Simulation summary

compound  space group  system  lab value  theory  remark  result
UAsSe  P4/nmm  -  -  DFT-r2SCAN  -  average DOS within approximately ±0.2 eV of the Fermi level 0.689 states/eV per atom; spin polarisation near the Fermi level 80.74 %; G_Hill 49.44 GPa; VRH-averaged elastic modulus E 123.8 GPa; elastic constant C11 147.8 GPa; elastic constant C12 67.23 GPa
RhAs  Pnma  -0.8% uniaxial strain along [001]  -  DFT-r2SCAN  -  longest As–X distance (X = first-shell neighbor) 2.615 Å; strain averaged over the two transverse directions 0.266 %
Mn7Ga  I4/mmm  -  -  BLYP  doubtful: it includes the strain energy of another functional's geometry  formation energy per atom 0.12 eV/atom
FeMg6Ge2  P-62m  -  -  DFT-PBEsol  -  average volume per atom 18.3 A^3/atom
Mn2Al2Si  P-3m1  -  -  SCAN  -  calculated electronic band gap 0.00 eV
chalcopyrite CdGeP2  I-42d  +3% biaxial strain in the (001) plane  unstrained CdGeP2 (I-42d): band gap = 1.72 eV  DFT-HSE06  -  calculated electronic band gap 1.45 eV
Sc2Ni2O7  Fd-3m  -  -  PET-OMAD-S (machine-learned potential)  -  lowest zone-center optical phonon frequency (negative if imaginary) 137.5 cm^-1
TiO2  P6_3/mmc  -  TiO2 (anatase, I41/amd): smallest direct gap = 3.5 eV  DFT-HSE06  -  calculated minimum direct energy gap 4.952 eV
Li4BaAs2  R-3m  -  -  SevenNet-l3i5 (machine-learned potential)  -  lowest zone-center optical phonon frequency (negative if imaginary) 71.42 cm^-1
Pt2Cu3Au3  Pm  Pm order with 33% unlike pairs  -  DFT-r2SCAN  -  mass density 16.31 g/cm^3; ⟨dNN⟩ 2.639 Å; a 4.791 Å; length of lattice vector b 2.779 Å; length of lattice vector c 9.108 Å; β (conventional cell) 100.4 degrees
TiWO5  Amm2  -1% biaxial strain in the (010) plane  -  SevenNet-l3i5 (machine-learned potential)  -  energy difference ΔE with respect to the unstrained lattice 3.931 meV/atom; avg. in-plane stress (+ = tension) -4.776 GPa
Y2Ru3Au  R-3m  -  -  BEEF-vdW  -  average volume per atom 18.8 A^3/atom
Sc3GaAl3N7  R3m  -1% uniaxial strain along [1-100]  -  DFT-r2SCAN  -  average volume per atom 9.7 A^3/atom
NbS2  R-3m  +2.4% biaxial strain in the (0001) plane  -  r2SCAN+D3(BJ)  -  strain along the (0001) plane normal -0.996 %
Hf6TiMnPd4  I4mm  -  -  DFT-r2SCAN  not the ground state; doubtful  average DOS within approximately ±0.4 eV of the Fermi level 0.689 states/eV per atom; spin polarisation near the Fermi level 6.78 %; largest atomic spin magnetic moment 3.680 μB
SnGe4C7  P3m1  -  -  GFN1-xTB (tight binding)  -  average DOS within approximately ±0.4 eV of the Fermi level 0.161 states/eV per atom
Ga3N2As  I-4m2  -  -  DFT (LDA)  -  elastic constant C33 169.3 GPa; elastic constant C44 79.23 GPa; Poisson's ratio νH in the Hill approximation 0.298; estimated Vickers hardness (empirical correlation) 9.278 GPa; longitudinal wave speed cL in a polycrystal 5.960 km s⁻¹; aggregate shear-wave velocity VS 3.195 km s⁻¹
GaAlNBi  P3m1  on the lattice of GaAlNSb  -  DFT-r2SCAN  -  calculated electronic band gap 0.00 eV
CeAu2Ga2  I4/mmm  on the lattice of CeAu2Si2  -  OFR2  doubtful  average DOS within approximately ±0.2 eV of the Fermi level 0.978 states/eV per atom; largest atomic spin magnetic moment 0.771 μB
Ba2Cu6In  P-3m1  -  -  DFT-r2SCAN  -  optical reflectance for 589 nm light 62.48 %; RI at 589 nm 2.137; 589 nm extinction coefficient 3.597; RI at 193 nm 1.019; 193 nm extinction coefficient 1.401
Cd5Mg3S7Te  Cm  -  -  DFT-PBEsol  -  absorption edge at α = 10 μm⁻¹ 3.065 eV; optical reflectance for 589 nm light 20.95 %; RI at 589 nm 2.678; 589 nm extinction coefficient 0.147; RI at 193 nm 2.207; 193 nm extinction coefficient 1.782
HfSi5N8  I-4  +2% biaxial strain in the (001) plane  -  DFT-HSE06  -  a 6.781 Å; length of lattice vector c 6.399 Å; mass density 4.865 g/cm^3; ⟨dNN⟩ 1.759 Å; min. N–1NN distance 1.709 Å; longest N–X distance (X = first-shell neighbor) 1.825 Å
Cd2Hg2STe3  P3m1  +0.5% biaxial strain in the (0001) plane  -  Stillinger-Weber (force field)  -  energy difference ΔE with respect to the unstrained lattice 0.423 meV/atom; avg. in-plane stress (+ = tension) 0.429 GPa
FeNiAg2  P4mm  -  -  DFT-PBEsol  -  average DOS within approximately ±0.2 eV of the Fermi level 0.862 states/eV per atom; average Fermi velocity 2.874 10⁵ m/s; spin polarisation near the Fermi level -66.01 %; largest atomic spin magnetic moment 2.743 μB; MAE (positive for easy axis) -0.044 meV/atom; magnetocrystalline anisotropy constant K (K > 0 for an easy axis) -0.506 MJ/m³
Heusler MnCo2Si  -  -0.8% biaxial strain in the (001) plane  -  DFT-PBEsol  -  mass density 7.817 g/cm^3; ⟨dNN⟩ 2.402 Å; min. Si–1NN distance 2.402 Å; longest Si–X distance (X = first-shell neighbor) 2.402 Å; strain along the (001) plane normal 0.939 %
Ti5VAlC3  R3m  +1% uniaxial strain along [0001]  -  DFT-r2SCAN  -  net spin moment 0.10 μB/atom
Hf4Nb3C6  R-3m  -  -  PET-OMAD-S (machine-learned potential)  -  lowest zone-center optical phonon frequency (negative if imaginary) -30.82 cm^-1
Ti5MnRh4  P4/mmm  -  -  HSE03  -  calculated electronic band gap 0.00 eV
Zr4RhMn  I422  -  -  N12  -  formation energy per atom -0.30 eV/atom
La2Ni3MnSn4  P-4m2  -  -  PBEsol+DMFT  not the ground state  highest long-lived on-site d-electron moment in the paramagnetic (PM) phase 3.507 μB; maximum short-time (τ = 0) d-shell moment 3.651 μB
PtPdGe2Si2  R-3m  -  -  r2SCAN-L  doubtful: it includes the strain energy of another functional's geometry  formation energy per atom -0.10 eV/atom
SbScO3  R3m  -  -  DFT-PBEsol  -  harmonic average of the effective mass of holes over crystal directions 1.667 m_e; G_Hill 34.34 GPa; VRH-averaged elastic modulus E 90.96 GPa; median of the optical transition energies 6.570 eV; Poisson's ratio νH in the Hill approximation 0.325